crystal; symmetry; case; functional; calculated direct band gap [eV]; experiment
CsCu2BiCl6; R-3; -1% uniaxial strain along [0001]; vdW-DF3-opt1; 2.024; -
Ca2LaTaO6; C2/m; -; v2-sregTM; 3.765; -
MgHg2Zn4O7; R3m; -; hybrid DFT (HSE06); 0.648; -
ordered AlP0.5Sb0.5; R3m; -; DFT (LDA); 0.485; -
Ag3NbS3Se; R3m; on the lattice of Ag3VS3Se; r2SCAN+SOC; 2.100; -
Hf2CN4; P-3m1; +2% uniaxial strain along [0001], other dimensions held; SCAN; 3.046; -
rock-salt cadmium sulfide; Fm-3m; -; hybrid DFT (HSE06); 2.782; CdS (hexagonal (wurtzite), P63mc): band gap 2.44 eV (powder, UV-Vis diffuse reflectance)
ordered In0.4Al0.6As0.8P0.2; R3m; -; DFT (r2SCAN); 1.343; -
K2TaSBr5; I4mm; -; DD-r2SCANH; 3.848; -
CsPbGaCl6; P312; on the lattice of CsPbInCl6; TASK; 4.931; -
GaAlPBi; Pmm2; -; hybrid DFT (HSE06); 0.392; -
TiPtSi; F-43m; -; rev-vdW-DF2; 1.769; -